Crystal & Space group & Method & Result & experiment \\
\hline
gamma′-Ni$_{3}$Al & - & DFT (LDA) & speed of sound for longitudinal waves 6.61 km/s; transverse sound velocity 3.46 km/s; T$_{D}$ 514 K & Debye temperature 438 K (from elastic constants, Leibfried method) \\
Pd(IO$_{3}$)$_{2}$ & Pbca & PBE+D3 & lattice parameter a 5.780 angstrom; b 6.066 angstrom; unit-cell edge length c 15.239 angstrom & a = 5.839, b = 6.037, c = 15.071 Å (293 K, diffraction, on the paper's own axes) \\
YCu$_{2}$ & Imma & revPBE & lattice parameter a 4.314 angstrom; b 6.936 angstrom; unit-cell edge length c 7.439 angstrom & a = 4.308, b = 6.891, c = 7.303 Å (diffraction, on the paper's own axes) \\
KYbW$_{2}$O$_{8}$ & C2/c & revPBE & lattice parameter a 11.093 angstrom; b 10.511 angstrom; unit-cell edge length c 7.736 angstrom; interaxial angle β 131.61 ° & - \\
P-phase NaNbO3 & Pbcm & r2SCAN0 & lattice parameter a 5.465 angstrom; b 5.542 angstrom; unit-cell edge length c 15.353 angstrom & a = 3.915 Å (perovskite, on the paper's own axes) \\
3R-ZrCl2 & R3m & HSEsol & formation energy per atom -1.92 eV atom⁻¹ & ZrCl2 (phase not stated): formation enthalpy -502 kJ/mol (298.15 K) \\
rock-salt EuTe & Fm-3m & r2SCAN+rVV10 & net magnetic moment μ 3.50 μ_B/atom & - \\
cubic CsPbCl$_{3}$ & Pm$\bar{3}$m & MS2 & elastic stiffness coefficient c$_{33}$ 57.4 GPa; elastic stiffness coefficient c$_{44}$ 5.4 GPa; elastic stiffness coefficient c$_{66}$ 5.4 GPa & C44 5.04 GPa (by ultrasound) \\